{"formula": "Ge30 Sb7", "sg": "P2/m, No. 10", "case": "(001) face", "xc": "r2SCAN meta-GGA", "adsorption energy of the undissociated H2O molecule with the r²SCAN meta-GGA [eV]": -0.35}
{"formula": "Cu3 Ge1 S4", "sg": "I-42m, No. 121", "xc": "r2SCAN meta-GGA", "elastic shear modulus [GPa]": 34, "Young modulus [GPa]": 90}
{"formula": "B2 MgAg", "sg": "Pm-3m, No. 221", "xc": "r2SCAN meta-GGA", "average volume per atom [Å³/atom]": 18, "observed": "volume = 18.00 Å³/atom (diffraction)"}
{"formula": "Hg1 K1 Na1 Te1", "sg": "F-43m, No. 216", "xc": "HSE06 hybrid DFT", "calculated band gap Eg [eV]": 1.9}
{"formula": "Li2Mg3Ni2AlO8", "sg": "P-1", "case": "neutral O vacancy", "xc": "r²SCAN+U", "ΔM_tot per vacancy [μB]": 2}
{"formula": "Cu1 Sb1 Te1", "sg": "P-3m1, No. 164", "case": "(0001) face", "xc": "r2SCAN meta-GGA", "work function [eV]": 5.5}
{"formula": "cuprous selenide", "sg": "P-1, No. 2", "case": "(001) face", "xc": "r2SCAN meta-GGA", "VBM depth below vacuum [eV]": 4.5}
{"formula": "Bi1 Cu1 O2", "sg": "P2_1/m, No. 11", "xc": "r2SCAN meta-GGA", "elastic shear modulus [GPa]": 22, "Young modulus [GPa]": 58}
{"formula": "O5 Ru1 Ta1", "sg": "P2/c, No. 13", "xc": "r2SCAN meta-GGA", "formation enthalpy [eV atom⁻¹]": -2.0}
{"formula": "La6 N14 Sr1 Th1 Zr6", "sg": "R-3, No. 148", "xc": "r2SCAN meta-GGA", "formation enthalpy [eV atom⁻¹]": -1.7}
{"formula": "Ge1 O4 Si1", "sg": "I4_1md, No. 109", "xc": "HSE06 hybrid DFT", "calculated band gap Eg [eV]": 5.3}
{"formula": "Li2TiN2", "sg": "I41/acd", "xc": "r2SCAN meta-GGA", "ρ [g/cm^3]": 2.71, "energy above the convex hull of competing phases [meV atom⁻¹]": 61, "energy of cohesion [eV atom⁻¹]": 4.67}
{"formula": "Ca9 In3 O2", "sg": "C2/m, No. 12", "xc": "r2SCAN meta-GGA", "calculated band gap Eg [eV]": 0.0}
{"formula": "C4 Ge1 Si3", "sg": "P6_3mc, No. 186", "case": "B at the C position", "xc": "the study of a defect (r²SCAN+rVV10, against HSE06's band edges, with one trapped carrier's self-interaction removed)", "defect formation energy E_f (EF at midgap, most favorable chemical potentials) [eV]": 1.39}
{"formula": "trithorium tetraphosphide", "sg": "I-43d, No. 220", "xc": "r2SCAN meta-GGA", "elastic shear modulus [GPa]": 60, "Young modulus [GPa]": 153}
{"formula": "Cr2 K1 Te4", "sg": "Pmmn, No. 59", "xc": "r²SCAN+rVV10", "average volume per atom [Å³/atom]": 31}
{"formula": "RuTe2", "sg": "Pa-3", "case": "start: HSE06", "xc": "G₀W₀@HSE06", "minimum direct G0W0 band gap (HSE06 starting point) [eV]": 0.62, "Eg^dir − Eg (HSE06+G0W0) [eV]": 0.09}
{"formula": "B1 Cs3 S3", "sg": "P2_1/c, No. 14", "xc": "r2SCAN meta-GGA", "bulk modulus B0 [GPa]": 14}
{"formula": "Ga1 Ni1 Sc2", "sg": "Fm-3m, No. 225", "case": "(331) face", "xc": "r2SCAN meta-GGA", "surface formation energy [J/m²]": 1.4}
{"formula": "Al1 Mo1 Si1", "sg": "P3_212, No. 153", "case": "(11-21) face", "xc": "the study of adsorption in HSE06+D4 (starting from r²SCAN's structures)", "adsorption energy of hydrogen from HSE06 with the D4 dispersion correction [eV]": -0.69, "adsorption energy of nitrogen from HSE06 with the D4 dispersion correction [eV]": -1.16, "HSE06-D4 adsorption energy of H relative to that of N [eV]": 0.48}
{"formula": "Be3 Te4 Zn1", "sg": "P6_3mc, No. 186", "case": "(21-30) face", "xc": "r²SCAN+rVV10", "surface formation energy [J/m²]": 0.5}
{"formula": "Pd4 Si1", "sg": "Cmmm, No. 65", "case": "(131) face", "xc": "r2SCAN meta-GGA", "surface formation energy [J/m²]": 1.5}
{"formula": "RuSbS", "sg": "P21/c", "xc": "r²SCAN+rVV10", "bulk modulus B0 [GPa]": 148}
{"formula": "tungsten(IV) oxide", "sg": "Pbcn, No. 60", "xc": "r2SCAN meta-GGA", "bulk modulus B0 [GPa]": 289}